Calculated properties

We ran B1WC on kesterite CdCu2GeSe4 and found that its theoretical band gap is 0.91 eV. When CdCu2GeSe4 (I-42m) is measured, the band gap is 1.29 eV (300 K).

When Ti4MoWAl6 in C2/m is calculated with PET-OMat-S (machine-learned potential), the formation energy is -0.32 eV per atom.

When tetragonal tungsten germanide WGe2 in I4/mmm is calculated with RPA@r2SCAN, the formation energy is 0.06 eV per atom.

We ran HSE on orthorhombic Fe4PtNi intermetallic in Cmmm and found that its volume is 13.0 Å³ per atom.

When monoclinic rubidium potassium sodium bromide RbK2NaBr4 in P2/m ((001)-plane biaxial strain: +3%, cell clamped out of plane) is calculated with r²SCAN, the theoretical band gap is 4.64 eV.

We ran r2SCAN+SOC on hexagonal hafnium zinc nitride Hf2ZnN in P63/mmc and found that its volume is 15.5 Å³ per atom.

When cubic CaF6Ge in Fm-3m (cell parameters taken from CaTiF6) is calculated with HSE06+BSE, the binding energy of the lowest direct exciton is 3.228 eV, the energy of the lowest bright exciton is 6.175 eV and the refractive index at 589 nm with excitons is 1.427.

When tetragonal rubidium zinc phosphide RbZnP in P4/nmm is calculated with r²SCAN (remark: doubtful), the hole mass (harmonic mean over directions) is 0.504 m_e.

When triclinic Hf2O5SZn2 in P1 is calculated with HSE, the theoretical band gap is 3.66 eV.

We ran PET-OMAD-S (machine-learned potential) on Zn3SnS4 in P4/mmm and found that its lowest optical phonon at the zone centre (negative if imaginary) is -79.88 cm⁻¹.

We ran PET-OMAD-S (machine-learned potential) on orthorhombic Mg5S3SeTe in Imm2 (pressurized to 0.5 GPa) and found that its volume is 24.9 Å³ per atom.

We ran HLE17 on triclinic cesium copper fluoride Cs3CuF6 in P-1 (pressurized to 4 GPa) and found that its magnetic moment is 0.20 μB per atom.